Calculated properties

1. Pt₆CuBe (space group #225): r²SCAN magnetic moment 0.0 μB per atom
2. LaRuSn (space group Pnma): r²SCAN E_f -0.6 eV atom⁻¹
3. NaBa3AgTe3 (space group Pm-3m): HSE calculated bandgap energy 1.6 eV
4. Mg₂Pt₃Al (space group #123): GGA-PBE mass density 11.77 g/cm^3, energy above the convex hull of competing phases -10 meV atom⁻¹, cohesive energy of the solid 4.76 eV atom⁻¹, electronic DOS g(EF) 0.30 per eV per atom
5. Be₇Se₄S₃ (space group #5): HSEsol E_f -1.1 eV atom⁻¹
6. Ba₄MnO₄N (space group #129): r²SCAN mass density 6.05 g/cm^3, energy above the convex hull of competing phases 0 meV atom⁻¹, cohesive energy of the solid 5.08 eV atom⁻¹
7. Cs₆AuSbPo (space group #44): HSE calculated direct gap Eg^dir 1.02 eV
8. BaFe(CO3)2 (space group R-3m): r²SCAN (remark: the magnetic order is undecided) site magnetic moment (max.) 3.43 Bohr magnetons, net magnetization 0.00 T
9. CuNbW₂S₆ (space group #38): GGA-PBE atomic volume 20 Å³ per atom
10. K₂PbO₃ (potassium metaplumbate) (space group #62): r²SCAN E_f -1.4 eV atom⁻¹
11. Ag₂Se (disilver selenide) (space group #225): r²SCAN atomic volume 22 Å³ per atom [measured: Ag2Se (P212121): volume = 19.86 Å³/atom (290 K, diffraction)]
12. Li₂Fe₄O₇ (space group #4): HSE atomic volume 12 Å³ per atom
13. Co6RhPd (space group P-6m2): r²SCAN magnetic moment 1.5 μB per atom
14. CuZn₂AlTe₄ (space group #121): HSE calculated direct gap Eg^dir 2.26 eV
15. NbVMoO₈ (space group #1): r²SCAN atomic volume 14 Å³ per atom
16. Ba3BiCl3 (space group Pm-3m): r2SCAN+rVV10 calculated bandgap energy 1.2 eV
17. Sr₃(CN₂)NCl (space group #156): r²SCAN E_f -1.3 eV atom⁻¹
18. LiMn₂F₆ (space group #15): r²SCAN mass density 3.80 g/cm^3, cohesive energy of the solid 4.43 eV atom⁻¹
19. NaGeCl3 (space group R-3): r2SCAN+rVV10 atomic volume 26 Å³ per atom
20. KMnO₂ (space group #122): GGA-PBE E_f -1.6 eV atom⁻¹
21. Mg3(SO4)2(TeO3) (space group P1): r²SCAN atomic volume 15 Å³ per atom
22. NaIr₂Si₂ (space group #139), non-spin-polarized: r²SCAN atomic volume 16 Å³ per atom
23. KMgI3 (space group R-3): HSE calculated bandgap energy 4.6 eV
24. LiCdInF₆ (space group #146): r²SCAN mass density 4.66 g/cm^3, cohesive energy of the solid 3.85 eV atom⁻¹
25. Tl2TiO3 (space group P21/m): GGA-PBE mass density 6.68 g/cm^3, energy above the convex hull of competing phases -69 meV atom⁻¹, cohesive energy of the solid 5.02 eV atom⁻¹
26. Y₂MnCo₃ (space group #191): r²SCAN atomic volume 18 Å³ per atom
27. NiMn(HF₂)₂F₂ (space group #14): r2SCAN+U site magnetic moment (max.) 4.11 Bohr magnetons, net magnetization 0.30 T, min(E_non-FM) − EFM -26 meV per magnetic atom
28. NaThPo₂ (space group #225): r2SCAN+rVV10 atomic volume 31 Å³ per atom
29. CsPO₃ (caesium metaphosphate) (space group #29): HSE calculated bandgap energy 6.8 eV
30. Rb₄CuAuC₄ (space group #166): HSE calculated direct gap Eg^dir 3.63 eV, mass density 3.67 g/cm^3, energy above the convex hull of competing phases 297 meV atom⁻¹
31. Lu₂TeO₆ (lutetium tellurate) (space group #18): HSE calculated direct gap Eg^dir 5.26 eV, mass density 8.00 g/cm^3, energy above the convex hull of competing phases 20 meV atom⁻¹
32. ordered HfI₀.₅Br₁.₅ (space group #8): r2SCAN+rVV10 E_f -1.2 eV atom⁻¹